{"compound": "tetragonal YOCl", "method": "mBJ", "calculated smallest direct gap [eV]": 6.176}
{"compound": "MgLu2TiO6", "space_group": "P4/mmm", "method": "GGA-PBEsol", "volume [Å³/atom]": 11.0}
{"compound": "MgBeTe4", "space_group": "P21/c, monoclinic", "method": "GGA-PBE", "remark": "doubtful", "hole mass (harmonic mean over directions) [m_e]": 0.256}
{"compound": "Y2In3AlN6", "space_group": "Pmm2, orthorhombic", "system": "4 GPa", "method": "GGA-PBEsol", "calculated band gap [eV]": 0.16}
{"compound": "CrMnO4", "space_group": "P21/m, monoclinic", "system": "uniaxial strain ε = -1.6% along [001]", "expt.": "unstrained CrMnO4 (Cmcm): volume 12.84 Å³/atom (298 K, diffraction)", "method": "MACE-MPA-0 (machine-learned potential)", "volume [Å³/atom]": 10.6}
{"compound": "CdPbS2", "space_group": "P3m1, trigonal", "method": "GGA-PBE", "lowest optical phonon at the zone centre (negative if imaginary) [cm⁻¹]": 23.58}
{"compound": "GeSi5", "space_group": "I-4m2", "system": "at 1 GPa", "method": "GW (G0W0@PBE)", "calculated smallest direct gap [eV]": 1.089}
{"compound": "BaSrHf2O6", "space_group": "Cmmm, orthorhombic", "method": "HSE", "calculated smallest direct gap [eV]": 5.345}
{"compound": "Fe2NiB", "space_group": "Pnma", "method": "GGA-PBE", "calculated gap between filled and empty bands at the mesh's k-points, which can be wider than the band gap (0 if under 0.1 eV) [eV]": 0.00}
{"compound": "GeSi2N4", "space_group": "Imma", "system": "-0.8% biaxial strain in the (001) plane", "method": "SevenNet-0 (machine-learned potential)", "remark": "without LO-TO splitting", "highest zone-center phonon frequency [cm-1]": 910}
{"compound": "Mn2PdCu3O6", "space_group": "C2, monoclinic", "method": "r²SCAN", "net magnetic moment [μB/atom]": 0.62}
{"compound": "LiAgPbN2", "space_group": "P-4m2, tetragonal", "method": "GGA-PBE", "formation energy [eV/atom]": 0.65}
{"compound": "ordered Hg0.5Zn0.5S", "space_group": "P3m1, trigonal", "system": "3 GPa", "method": "GGA-PBE", "calculated smallest direct gap [eV]": 0.457}
{"compound": "Sc2Ge2Se5", "system": "isolated sheet, biaxially strained in plane by +1%", "method": "DFT-LDA", "electron affinity [eV]": 5.20}
{"compound": "Li2NbBiO6", "space_group": "R3, rhombohedral", "system": "under biaxial strain of -3% in the (0001) plane", "method": "SevenNet-0 (machine-learned potential)", "energy relative to the unstrained cell [meV/atom]": 14.28, "mean in-plane stress, positive in tension [GPa]": -6.324}
{"compound": "BaZrO2Se", "space_group": "P4/mmm, tetragonal", "method": "GGA-PBEsol", "formation energy [eV/atom]": -2.55}